Relaxed structures from a DFT study of Cr on Ti's site in BaTiO3 (P4mm)

They can include metastable forms and reference structures, such as a clean host or a free molecule. Learned potentials proposed many of the starting structures, and made any amorphous part.

A periodic cell (Ba12CrO36Ti11, charge +2), relaxed in DD-RSH-CAM with forces of up to 0.22 eV/Å left:
60
Lattice="-3.972 -7.944 -4.1134 3.972 -7.944 4.1134 -7.944 3.972 4.1134" pbc="T T T"
Ti -6.107 -5.969 -2.17
O -1.98 -11.897 -2.029
O -3.95 -9.906 -2.006
O -5.913 -7.907 -1.998
O -1.985 -7.694 -2.047
O -7.908 -5.962 -2.013
O -3.684 -5.945 -2.025
O -1.973 -4.205 -2.042
Ba -3.944 -7.907 -0.056
Ba -3.928 -4.003 -0.064
Ba -0.023 -11.893 -0.024
Ba -7.922 -3.985 -0.035
O -5.958 -9.914 0.098
O -1.987 -9.916 0.142
O -5.936 -5.947 0.149
O -1.953 -1.998 0.135
O -1.954 -13.897 0.16
O -9.929 -5.953 0.151
O -5.967 -1.997 0.169
O -1.982 -5.959 0.298
Cr -9.93 -1.986 1.766
Ti -6.009 -9.931 1.859
Ti -2.056 -9.931 1.943
Ti -9.908 -6.097 1.926
Ti -5.946 -5.969 1.941
Ti -5.804 -2.001 1.943
Ti -1.887 -2.016 1.932
Ti -2.02 -5.98 2.017
O -5.959 -11.903 2.107
O -1.947 -11.932 2.121
O -7.913 -9.924 2.088
O -3.949 -9.935 2.104
O 0.066 -9.949 2.125
O 1.998 -7.956 2.096
O -5.96 -7.937 2.103
O -7.982 -5.94 2.106
O -3.992 -5.949 2.15
O -5.987 -3.948 2.127
O -1.963 -3.92 2.149
O -8.214 -1.988 2.083
O -3.992 -1.98 2.086
O -5.983 -0.018 2.129
O -1.972 -7.967 2.158
O 0.067 -5.959 2.15
Ba -8.011 -3.946 4.031
Ba -7.997 -0.055 4.03
Ba -3.972 -7.937 4.075
Ba -0.014 -7.949 4.08
Ba -3.986 -3.976 4.058
Ba -0.02 -3.981 4.095
Ba -3.959 -0.002 4.054
O -5.956 -9.925 4.257
O -5.968 -5.965 4.283
O -2.003 -5.964 4.285
O -5.986 -1.99 4.257
Ti -6.009 -1.998 6.044
Ti -2.095 -5.966 6.073
Ti -6.026 -5.837 6.054
O -3.96 -5.975 6.233
Ba -3.985 -3.976 8.194

A periodic cell (Ba12CrO36Ti11, charge +2, net moment 2 μB), relaxed in DD-RSH-CAM with forces of up to 0.11 eV/Å left:
60
Lattice="-3.972 -7.944 -4.1134 3.972 -7.944 4.1134 -7.944 3.972 4.1134" pbc="T T T"
Ti -6.06 -5.982 -2.198
O -1.978 -11.889 -2.024
O -3.942 -9.894 -2.011
O -5.925 -7.919 -2.01
O -7.893 -5.971 -2.014
O -3.839 -5.942 -2.046
Ba -3.942 -7.911 -0.062
Ba -7.92 -4.005 -0.065
Ba -3.939 -4.004 -0.071
Ba -0.042 -11.874 -0.033
Ba -0.049 -7.943 -0.012
Ba -0.031 -4.01 -0.028
O -1.961 -13.9 0.13
O -5.955 -9.911 0.096
O -1.949 -2.006 0.14
O -1.995 -9.909 0.15
O -9.919 -5.949 0.152
O -5.94 -5.947 0.162
O -5.955 -2.002 0.152
O -1.99 -5.949 0.282
Cr -10.046 -1.958 1.751
Ti -6.021 -9.933 1.855
Ti -9.891 -6.084 1.933
Ti -5.947 -5.977 1.946
Ti -5.78 -2.013 1.932
Ti -1.883 -2.015 1.937
Ti -2.071 -9.945 1.955
Ti -2.023 -5.98 2.003
O -5.95 -11.9 2.107
O -1.968 -11.911 2.105
O 0.079 -9.95 2.12
O -7.905 -9.923 2.09
O -3.951 -9.927 2.117
O 2.009 -7.964 2.103
O -5.96 -7.93 2.102
O 0.066 -5.961 2.145
O -7.98 -5.938 2.113
O -6.006 -3.931 2.131
O -9.858 -3.711 2.097
O -8.174 -2 2.097
O -3.976 -1.987 2.085
O -9.884 -0.179 2.099
O -6.003 -0.044 2.128
O -1.97 -7.95 2.154
O -3.991 -5.943 2.152
O -1.952 -3.924 2.152
Ba -3.964 -7.926 4.05
Ba -3.96 0 4.048
Ba -0.008 -7.954 4.075
Ba -3.985 -3.98 4.068
Ba -0.018 -3.983 4.098
O -6.009 -9.898 4.258
O -5.956 -5.973 4.281
O -1.994 -5.967 4.283
O -5.974 -1.994 4.262
Ti -6.01 -2.012 6.044
Ti -2.083 -5.973 6.071
Ti -6.019 -5.881 6.058
O -3.938 -5.976 6.233
Ba -3.991 -3.997 8.179
